| Formula | Symmetry | System | Theory | Remark | Result | observed |
|---|---|---|---|---|---|---|
| Ag1 Al6 Co1 Ru2 | Amm2 | at 10 GPa | HSE06 | - | atomic volume 13.0 Å^3/atom | - |
| As1 F5 Fr2 O1 | I4mm | -2.4% uniaxial strain along [110] | HISS | - | theoretical minimum direct band gap 6.209 eV; m<sub>h</sub>* (harmonic average over directions) 2.551 m_0 | - |
| Li7NbO6 | R3 | +1% biaxial strain in the (11-20) plane | r2SCAN | - | m<sub>h</sub>* (harmonic average over directions) 1.285 m_0; energy relative to the unstrained structure 0.882 meV per atom; direction-averaged in-plane stress σ<sub>ip</sub> (positive for tension) 1.974 GPa | - |
| S1 Se1 Ti1 | - | two-dimensional (2D) nanosheet, +4% uniaxial strain in its plane, at right angles to a shortest lattice vector, other dimensions held | PBEsol | without LO-TO splitting | highest-frequency Γ mode without LO–TO splitting 354 cm-1 | - |
| Li1 Nb1 S2 | P-6m2 | - | r²SCANh+SOC | - | theoretical minimum direct band gap 1.705 eV | - |
| Ge1 Pb3 Se4 | R-3m | - | HSE06 | - | E<sub>form</sub> -0.48 eV/atom | - |
| CoRu2Au | P4/mmm | - | PBEsol | doubtful | magnetocrystalline anisotropy energy (positive for an easy axis) -0.027 meV per atom | - |
| Ge2 Rh1 | Fm-3m | - | rSCAN | - | atomic volume 17.0 Å^3/atom | - |
| Al4 Ir1 Rh3 | P4/mmm | at 10 GPa | PBEsol | - | DOS within ~0.2 eV of E<sub>F</sub> 0.264 states/eV per atom | - |
| CS14 | R-3m | at 6 GPa | r²SCAN+D3(BJ) | - | atomic volume 20.0 Å^3/atom | CS14 (R-3m) at ambient pressure: volume 25.30 Å³/atom (diffraction) |
| Al2 Ga2 S5 Se1 | C2 | - | HSE06 | - | theoretical minimum direct band gap 2.348 eV; m<sub>h</sub>* (harmonic average over directions) 0.615 m_0 | - |
| Ba1 Ca1 Mn4 P4 | Pm | - | PET-OMat-S (machine-learned potential) | - | E<sub>form</sub> -0.62 eV/atom | - |
| Al2 Ca1 O6 Sn1 | P-3m1 | - | rev-vdW-DF2 | - | K<sub>0</sub> 160 GPa | - |
| O | I4/mmm | at 4 GPa | vdW-DF2 | - | DOS within ~0.2 eV of E<sub>F</sub> 0.444 states/eV per atom; average electron speed at the Fermi level 4.953 10⁵ m/s | - |
| Ga5 Ni1 U1 | P4/mmm | - | PBEsol | not the ground state | atomic volume 16.7 Å^3/atom | volume 17.32 Å³/atom (diffraction) |
| O1 Sn1 | P6<sub>3</sub>mc | - | r²SCAN+rVV10 | doubtful: the cell is unstable against strain in DFT | elastic stiffness coefficient c<sub>11</sub> 53.54 GPa; elastic stiffness coefficient c<sub>12</sub> 67.57 GPa; elastic stiffness coefficient c<sub>13</sub> 11.01 GPa; elastic stiffness coefficient c<sub>33</sub> 30.56 GPa; elastic stiffness coefficient c<sub>44</sub> 19.82 GPa | - |
| Pb5 Pt2 | R-3m | - | PBEsol | - | K<sub>0</sub> 70 GPa | - |
| Bi1 Ca2 Sb3 Sn4 | Pm | at 4 GPa | PBEsol | doubtful | DOS within ~0.2 eV of E<sub>F</sub> 0.376 states/eV per atom | - |
| Al1 Au2 Li1 | Fm-3m | on the lattice of ZrAu2Al | PET-OMAD-S (machine-learned potential) | - | aggregate compressional wave velocity V<sub>P</sub> 2.568 km/s; polycrystalline shear wave velocity 1.303 km/s; Debye temperature from elastic wave velocities 166.9 K | - |
| Al1 Au1 Se4 Si1 | I-4 | - | RPA@r²SCAN | - | E<sub>form</sub> -0.57 eV/atom | - |
| CdIn4P4S | R3m | +2% biaxial strain in the (0001) plane | HSE06 | - | (0001) out-of-plane strain -1.202 % | - |
| Ge1 Se1 Ti1 | P4/nmm | +1% uniaxial strain along [100] | BEEF-vdW | - | atomic volume 17.6 Å^3/atom | - |
| Co1 Fe4 Pt3 | C2/m | - | PBEsol | - | net magnetic moment μ 1.70 μB per atom | - |
| Sc1 Se1 Y1 | P4/nmm | -1.6% biaxial strain in the (001) plane | OFR2 | - | DOS within ~0.2 eV of E<sub>F</sub> 0.784 states/eV per atom | - |
| Ge3 O8 Zn2 | C2/m | - | MACE-MPA-0 (machine-learned potential) | - | K<sub>0</sub> 137 GPa | - |
| Cu2 Sb1 Sn1 | Cmmm | - | PBEsol | - | lowest zone-centre optic mode frequency (negative when imaginary) -61.95 cm-1 | - |
| Ru7 Ta1 | Fm-3m | - | mBEEF | - | E<sub>form</sub> -0.04 eV/atom | - |
| CdGa2 | I4/mmm | on the lattice of InGa2 | OFR2 | - | DOS within ~0.2 eV of E<sub>F</sub> 0.404 states/eV per atom; average electron speed at the Fermi level 11.61 10⁵ m/s | - |
| CoCu5 | C2/m | - | EAM (force field) | - | Hill-averaged shear modulus G<sub>H</sub> 52.84 GPa; modulus of elasticity (Hill average) 139.9 GPa; Poisson's ratio ν<sub>H</sub> in the Hill approximation 0.324; aggregate compressional wave velocity V<sub>P</sub> 4.775 km/s; polycrystalline shear wave velocity 2.436 km/s; Debye temperature from elastic wave velocities 357.9 K | - |
| Ni1 O1 | R-3m | +1.5% uniaxial strain along [1-100] | r2SCAN | doubtful | m<sub>h</sub>* (harmonic average over directions) 1.082 m_0 | unstrained Ni1 O1 (rocksalt, Fm-3m): hole mass 6 m_e |
| Au4 Br8 Li3 Na1 | R-3m | - | OFR2 | - | theoretical energy band gap 2.81 eV | - |
| Re1 S4 Sn1 | P2/m | on the lattice of SnReSe4 | r²SCAN+rVV10 | - | net magnetic moment μ 0.45 μB per atom | - |